{"formula": "ordered W₀.₅Mo₀.₅S₁.₅Te₀.₅", "sg": "P3m1, no. 156", "case": "(0001) biaxial strain, ε_∥ = -4.5%, ε_⊥ = 0", "xc": "HSE06@PBE", "theoretical minimum direct energy gap [eV]": 1.405}
{"formula": "ordered Ba₀.₅Ca₀.₅FCl", "sg": "R-3m, no. 166", "case": "pressure: 4 GPa", "xc": "HSE06@PBE", "theoretical minimum direct energy gap [eV]": 5.289}
{"formula": "ordered ZnGa₀.₅In₁.₅O₄", "sg": "R-3m, no. 166", "case": "+1.2% isotropic strain within the (0001) plane", "xc": "DFT (LDA)", "theoretical minimum direct energy gap [eV]": 1.240}
{"formula": "B2NP", "sg": "R3m", "case": "+2% biaxial strain in the (0001) plane, other dimensions held", "xc": "B3LYP", "theoretical minimum direct energy gap [eV]": 2.818}
{"formula": "ordered Sn₀.₅Si₀.₅O₂", "sg": "Cmmm, no. 65", "case": "+1.6% strain along the [100] axis, no transverse cell relaxation", "xc": "GW (G₀W₀@PBE)", "theoretical minimum direct energy gap [eV]": 3.854}
{"formula": "GeSi₂N₄", "sg": "Pm, no. 6", "case": "+3% strain along the [010] axis, no transverse cell relaxation", "xc": "HSE06@PBE", "theoretical minimum direct energy gap [eV]": 4.988}
{"formula": "Sc5GaN6", "sg": "P2/m", "case": "on the lattice of Sc5InN6", "xc": "HSE03", "theoretical minimum direct energy gap [eV]": 1.176}
{"formula": "cubic BaZrO3", "sg": "Pm-3m", "xc": "GW (G₀W₀@PBEsol)", "theoretical minimum direct energy gap [eV]": 4.914, "measured": "smallest direct gap 5.3 eV (cubic perovskite, Gamma-Gamma)"}
{"formula": "ordered Hf₀.₅Zr₀.₅O₂", "sg": "I4₁/a, no. 88", "xc": "HSE06@PBE", "theoretical minimum direct energy gap [eV]": 6.321}
{"formula": "cesium lutetium chloride (CsLuCl₄)", "sg": "R-3m, no. 166", "xc": "HSE06@PBE", "theoretical minimum direct energy gap [eV]": 6.532}
{"formula": "lead strontium titanium oxide (PbSrTi₂O₆)", "sg": "P4mm, no. 99", "xc": "DFT-PBEsol", "theoretical minimum direct energy gap [eV]": 2.418}
{"formula": "tin platinum sulfide (SnPtS₄)", "sg": "C2/m, no. 12", "case": "-1.5% isotropic strain within the (001) plane", "xc": "DFT (LDA)", "theoretical minimum direct energy gap [eV]": 1.194}
{"formula": "6H-silicon carbide", "case": "+3% isotropic strain within the (0001) plane", "xc": "HSE06@PBE", "theoretical minimum direct energy gap [eV]": 4.134, "measured": "unstrained SiC (cubic, F-43m): smallest direct gap 6.0 eV (300 K)"}
{"formula": "rubidium fluorosilicate (Rb₂SiF₆)", "sg": "Fm-3m, no. 225", "case": "ε_[111] = -1%, uniaxial", "xc": "mBJ", "theoretical minimum direct energy gap [eV]": 11.71}
{"formula": "Bi₅SbSeTe₈", "case": "freestanding sheet, biaxial in-plane strain ε = -1%", "xc": "DFT-PBEsol", "theoretical minimum direct energy gap [eV]": 1.136}
{"formula": "lead mercury telluride (PbHgTe₂)", "sg": "R3m, no. 160", "xc": "HSE06@PBE", "theoretical minimum direct energy gap [eV]": 1.023}
{"formula": "ordered TlGaS₁.₅Se₀.₅", "sg": "Pm, no. 6", "xc": "HSE06@PBE", "theoretical minimum direct energy gap [eV]": 1.776}
{"formula": "B₁₂PbGe", "sg": "P4/mmm, no. 123", "xc": "hybrid DFT (HSE06)", "theoretical minimum direct energy gap [eV]": 0.969}
{"formula": "CoAsO3", "sg": "R3c", "case": "+2% biaxial strain in the (0001) plane", "xc": "RPBE", "remark": "doubtful: the gap is so narrow that the bands may be crossed or inverted", "theoretical minimum direct energy gap [eV]": 0.402}
{"formula": "NaBiS2", "sg": "R-3m", "case": "-1.5% biaxial strain in the (0001) plane", "xc": "GW (G₀W₀@PBEsol)", "theoretical minimum direct energy gap [eV]": 2.356, "measured": "NaBiS2 (alloy, Fm-3m): band gap 1.4 eV (nanostructure, optical absorption)"}
{"formula": "barium lead titanium oxide (BaPbTi₂O₆)", "sg": "Amm2, no. 38", "case": "pressure: 9 GPa", "xc": "PBEsol+U", "theoretical minimum direct energy gap [eV]": 2.361}
{"formula": "lead niobium oxide (Pb₄Nb₂O₉)", "sg": "P-3m1, no. 164", "xc": "DFT (r2SCAN)", "theoretical minimum direct energy gap [eV]": 2.942}
{"formula": "KNbO₂S", "sg": "P4mm, no. 99", "case": "+4.5% isotropic strain within the (001) plane", "xc": "HSE06@PBE", "theoretical minimum direct energy gap [eV]": 3.481}
{"formula": "tin dioxide (SnO₂)", "sg": "I-42d, no. 122", "xc": "PBE+D3(BJ)", "theoretical minimum direct energy gap [eV]": 2.262, "measured": "SnO2 (tetragonal, P42/mnm): band gap 3.54 eV (300 K)"}
{"formula": "ordered Mg₀.₅Hg₀.₅Se", "sg": "P-4m2, no. 115", "xc": "PBE0", "theoretical minimum direct energy gap [eV]": 2.055}
{"formula": "CuAu-ordered GaP₀.₅As₀.₅", "xc": "GW (G₀W₀@LDA)", "theoretical minimum direct energy gap [eV]": 1.844, "measured": "GaP0.5As0.5 (alloy, F-43m): smallest direct gap 2.04 eV (polycrystal, 1e+17 carriers per cm³, 300 K, electroreflectance)"}
{"formula": "K₃BaSe₂I", "sg": "P4/mmm, no. 123", "xc": "GW (G₀W₀@PBE)", "theoretical minimum direct energy gap [eV]": 2.071}
{"formula": "CdBe4S5", "sg": "R3m", "xc": "PBE0", "theoretical minimum direct energy gap [eV]": 3.607}
{"formula": "hafnium silicate (HfSiO₄)", "sg": "P-6m2, no. 187", "xc": "AM05", "theoretical minimum direct energy gap [eV]": 4.977}
{"formula": "strontium zirconium tin oxide (Sr₂ZrSnO₆)", "sg": "P4/mmm, no. 123", "xc": "HSE06@PBE", "theoretical minimum direct energy gap [eV]": 5.169}
{"formula": "ordered Zr₀.₂₅Ti₀.₇₅O₂", "sg": "C222, no. 21", "case": "+1.5% isotropic strain within the (010) plane", "xc": "DFT-PBEsol", "theoretical minimum direct energy gap [eV]": 2.094}
{"formula": "yttrium scandium indium nitride (YSc₃In₂N₆)", "sg": "Cm, no. 8", "xc": "DFT-PBE", "theoretical minimum direct energy gap [eV]": 1.021}